Computed values

## ZrV$_{2}$C$_{2}$ (R-3m, no. 166), on the lattice of TaV2C2
r2SCAN results
lowest optical phonon at the zone centre (negative if imaginary): 150.0 cm⁻¹

## Na$_{2}$TiCrS$_{4}$ (P2/m, no. 10)
MACE-MPA-0 (machine-learned potential) results
shear modulus (Hill average): 33.45 GPa
Young's modulus (Hill average): 83.68 GPa
Poisson's ratio (Hill average): 0.251
longitudinal speed of sound in a polycrystal: 5.699 km/s
transverse speed of sound in a polycrystal: 3.286 km/s
elastic Debye temperature: 411.7 K

## Na$_{2}$CdSnSe$_{4}$ (I-4, no. 82)
r2SCAN results
static dielectric constant: 8

## Li$_{2}$LaAlO$_{4}$ (I-42m, no. 121), +0.8% biaxial strain in the (110) plane
r2SCAN results
volume: 11 Å³/atom

## SrCaPt$_{2}$Ge$_{2}$Si$_{4}$ (Amm2, no. 38)
TPSS results
density of states within about 0.4 eV of the Fermi level: 0.304 states/eV per atom
energy of mixing from CaPtGeSi2 and SrPtGeSi2 in the I4mm structure: 2.109 meV/atom

## rhombohedral NiF$_{3}$ (R-3c, no. 167)
HSE12s results
magnetic moment: 0.2 μB/atom

## Si$_{4}$GeSn$_{3}$ (P-43m, no. 215)
BLYP results
remark: doubtful: the gap is so narrow that the bands may be crossed or inverted
calculated band gap: 0.0 eV

## K2SeO4 (I4/mmm)
RPA@r²SCAN results
formation energy: -1.1 eV/atom
experiment: K2SeO4 (Pnma): formation enthalpy -1110 kJ/mol (298 K)

## InAlBSb$_{3}$ (P3m1, no. 156)
HSE06 results
elastic constant C33: 141.1 GPa
elastic constant C44: 29.69 GPa
Poisson's ratio (Hill average): 0.264
Vickers hardness (empirical estimate): 4.884 GPa
longitudinal speed of sound in a polycrystal: 4.375 km/s
transverse speed of sound in a polycrystal: 2.478 km/s

## Sn$_{3}$As$_{2}$S$_{6}$ (P-3, no. 147)
PET-OMat-S (machine-learned potential) results
formation energy: -0.3 eV/atom

## RuIn$_{3}$ (P4$_{2}$/mnm, no. 136)
PBEsol results
volume: 22 Å³/atom

## FeCo$_{4}$Al$_{3}$ (P4/mmm, no. 123), on the lattice of FeCo4Ga3
r2SCAN results
remark: without LO-TO splitting
highest zone-center phonon: 405 cm-1

## SbGaF$_{6}$ (R-3, no. 148), on the lattice of SbAlF6
PBEsol results
lowest optical phonon at the zone centre (negative if imaginary): 111.5 cm⁻¹

## BaMgSe$_{2}$ (P4/mmm, no. 123)
PET-OMAD-S (machine-learned potential) results
remark: doubtful: the cell and its end members may not have kept one structure
energy of mixing from MgSe and BaSe in the Fm-3m structure: 284.5 meV/atom

## Sr$_{2}$ZrTiO$_{6}$ (C2/m, no. 12)
PBEsol results
remark: doubtful
hole mass (harmonic mean over directions): 1.981 m_e

## CuC2N3 (Cmcm), +2% biaxial strain in the (010) plane, other dimensions held
HSE06+D3 results
calculated smallest direct gap: 4.112 eV
energy relative to the unstrained cell: 0.832 meV/atom
mean in-plane stress, positive in tension: 0.888 GPa

## Zr$_{3}$GeO$_{8}$ (Pmmm, no. 47)
rigid-ion Morse (force field) results
volume: 12 Å³/atom
experiment: Zr3GeO8 (I-42m): volume 10.91 Å³/atom (diffraction)

## ferroelectric orthorhombic HfO$_{2}$, +2% biaxial strain in the (100) plane
PBEsol results
volume: 11 Å³/atom
experiment: unstrained HfO2 (P21/c): volume 11.53 Å³/atom (diffraction)

## In$_{3}$AlAs$_{2}$P$_{2}$ (P3m1, no. 156)
r2SCAN results
remark: without LO-TO splitting
highest zone-center phonon: 364 cm-1

## TiMoS3Se (P3m1)
r²SCAN+rVV10 results
calculated band gap: 0.0 eV

## YSc$_{5}$WO$_{12}$ (P1, no. 1), +2% biaxial strain in the (001) plane, other dimensions held
LDA results
calculated band gap: 3.1 eV

## Ag2Hg2Sc2TeS5 (P1)
PBEsol results
remark: doubtful
mean electronic relative permittivity: 8.665
long-wavelength refractive index (mean over directions): 2.944

## Hg$_{2}$Zn$_{2}$Se$_{3}$Te (Pm, no. 6)
PBEsol results
bulk modulus: 53 GPa

## alpha-AgGaO$_{2}$ (R-3m, no. 166), -1.5% uniaxial strain along [1-100]
PET-OMAD-S+D3(BJ) (machine-learned potential) results
energy relative to the unstrained cell: 1.786 meV/atom
uniaxial stress, positive in tension: -3.238 GPa

## V$_{3}$C$_{2}$N (Immm, no. 71), +0.5% biaxial strain in the (001) plane
HSE06 results
volume: 9 Å³/atom

## NaCdP (F-43m, no. 216)
PET-MAD-S 1.6 (machine-learned potential) results
bulk modulus: 48 GPa

## LaNi$_{2}$P$_{2}$ (I4/mmm, no. 139), +1% biaxial strain in the (001) plane
PBEsol results
resistivity at 300 K: 25 μΩ cm
experiment: unstrained LaNi2P2 (I4/mmm): resistivity 152 μΩ cm (polycrystal, 300 K, four-probe ac)

## Ti$_{4}$CoCuAl$_{4}$ (Amm2, no. 38)
PBEsol results
volume: 15 Å³/atom

## V$_{6}$IrGa (Pm-3, no. 200)
PET-OMat-S (machine-learned potential) results
formation energy: -0.4 eV/atom

## Sr$_{2}$ScSbO$_{6}$ (I4/m, no. 87)
r²SCAN+rVV10 results
electron effective mass: 0.60 m_e

## InAl$_{2}$NP$_{2}$ (Imm2, no. 44)
PBEsol results
shear modulus (Hill average): 48.88 GPa
Young's modulus (Hill average): 126.1 GPa
Poisson's ratio (Hill average): 0.290
Vickers hardness (empirical estimate): 7.381 GPa
longitudinal speed of sound in a polycrystal: 6.655 km/s

## CaZnSn (P6$_{3}$/mmc, no. 194)
HSE06 results
density of states within about 0.2 eV of the Fermi level: 0.159 states/eV per atom